Calculations on SrCaAg2As2 (strontium calcium silver arsenide) (P-3m1) with HSE06 yield an enthalpy of formation of -0.86 eV per atom. With r2SCANh, we obtain for Ba3PbO5 (P4/mmm) an enthalpy of formation of -2.30 eV per atom. With HSEsol, we obtain for thallium gallium telluride (I4/mcm) an enthalpy of formation of -0.43 eV per atom. With r²SCAN, we obtain for LiCuMnS2 (lithium copper manganese sulfide) (Pccm) an enthalpy of formation of -0.92 eV per atom. Calculations on LiTi2N3 (lithium titanium nitride) (Cmcm) with PBE yield an enthalpy of formation of -1.35 eV per atom. Calculations on CsAgC2 (cesium silver carbide) (P42/mmc) with r²SCAN yield an enthalpy of formation of 0.31 eV per atom. With r²SCAN, we obtain for YCo4B (P6/mmm) an enthalpy of formation of -0.20 eV per atom. Calculations on massicot (lead monoxide) with rev-vdW-DF2 yield an enthalpy of formation of -1.18 eV per atom. As measured, PbO (Pbcm) has a formation enthalpy of -217.3 kJ/mol (at 298 K). With r2SCAN+U, we obtain for Ni3Mn4O8 (nickel manganese oxide) (R-3m) an enthalpy of formation of -1.68 eV per atom. Calculations on Co2Cr3MoO8 (cobalt chromium molybdenum oxide) (R-3m) with r²SCAN yield an enthalpy of formation of -1.97 eV per atom. With r²SCAN, we obtain for Sr2Bi3Fe3O12 (strontium bismuth iron oxide) (P1) an enthalpy of formation of -1.77 eV per atom. With r²SCAN, we obtain for LiCuSbO4 (Imma) an enthalpy of formation of -1.50 eV per atom.